Calculated properties

Formula; Symmetry; measured; Method; Calculated band gap [eV]
FeRhPt; Cmcm; -; DFT (r2SCAN); 0.00
C12H10Cl2HgN2O4; P-1; -; r2SCAN+rVV10; 2.43
C24H24Cl2N8O4Pt; P-1; -; r2SCAN+rVV10; 2.69
FeV(P2O7)2; P1; -; hybrid DFT (HSE06); 2.33
Cu3Au2Zn6; Imm2; -; DFT (r2SCAN); 0.00
Bi6SnTe10; R-3m; -; hybrid DFT (HSE06); 0.80
barium manganese arsenide (BaMn2As2); I4/mmm; band gap = 0.86 eV (single crystal, infrared transmission); GW (G0W0 from r2SCAN); 0.69
zinc tin phosphide (ZnSnP2); P-4m2; ZnSnP2 (chalcopyrite, I-42d): band gap = 1.66 eV (at Γ); GW (G0W0 from r2SCAN); 1.38
zircon-type PaSiO4; -; -; hybrid DFT (HSE06); 2.66
BaGaWO5; C2/c; -; hybrid DFT (HSE06); 1.15
LaIrPt; P-6m2; -; DFT (r2SCAN); 0.00
K3ScP2; Ibam; -; hybrid DFT (HSE06); 1.86
Ti4Fe2Si5; Ibam; -; hybrid DFT (HSE06); 0.00
LiAgOsBr6; P-31c; -; hybrid DFT (HSE06); 1.14
Mg2MnNi3; P6_3/mmc; -; DFT (r2SCAN); 0.00
Au2GeTe3; Imm2; -; r2SCAN+rVV10; 0.00
CuPdBr4; C2/m; -; r2SCAN+rVV10; 0.59
CsNa2Cu3As2; R-3m; -; hybrid DFT (HSE06); 1.11
C7H8BrNO2; P2_1/c; -; hybrid DFT (HSE06); 3.89
Ba3CeCrS6; R-3c; -; r2SCAN+rVV10; 0.27
Mo3NiB3; Cmcm; -; DFT (r2SCAN); 0.00
Ba2Ni3Fe8Sb2O22; C2/m; -; hybrid DFT (HSE06); 1.49
BaTi8O16; C2/c; -; hybrid DFT (HSE06); 1.29
Mg8In2Sb; C2/m; -; DFT (r2SCAN); 0.00
NiSbO4; Imma; -; r2SCAN+U; 0.76
LiPaTiO5; C2/c; -; hybrid DFT (HSE06); 5.08
high-temperature monoclinic bismuth phosphate; -; optical gap = 4.2 eV (from a Tauc plot for an indirect gap, at an unstated temperature, by diffuse reflectance, on a powder); hybrid DFT (HSE06); 5.29
manganese(II) nitride (Mn3N2); R-3c; -; hybrid DFT (HSE06); 0.13
FeTiO3; P1; -; GW (G0W0 from r2SCAN); 1.07
RuRhCuSi; F-43m; -; hybrid DFT (HSE06); 0.00
Cs2TiTe3; Cmcm; -; r2SCAN+rVV10; 0.67
K2AmP4O12; I-4; -; hybrid DFT (HSE06); 2.03